When barium nickel tantalate (space group P-3m1) is calculated with revPBE+D3, the spin moment of Ni is 1.60 μB.
We ran PBE0 on cesium silver antimony chloride double perovskite (space group Fm-3m) and found that its calculated least direct gap is 3.97 eV.
When Bi4Ge3O12 (space group I-43d) is calculated with r2SCAN0, the bulk modulus is 58 GPa.
Experimentally, Gd (P63/mmc) has a shear modulus of 22.2 GPa (300 K), a Young's modulus of 58.7 GPa (polycrystal, 300 K), a Poisson's ratio of 0.254 (hcp), a C11 of 66.67 GPa (hexagonal, single crystal, 298 K), a C12 of 25.59 GPa (quoted from Palmer) and a C13 of 21.32 GPa (hexagonal, single crystal, 298 K). When hcp gadolinium metal is calculated with optB86b-vdW, the isotropic shear modulus is 23.3 GPa, the isotropic Young's modulus is 57.8 GPa, the isotropic Poisson's ratio is 0.240, the elastic constant C11 is 72.2 GPa, the elastic constant C12 is 25.0 GPa and the elastic constant C13 is 16.3 GPa.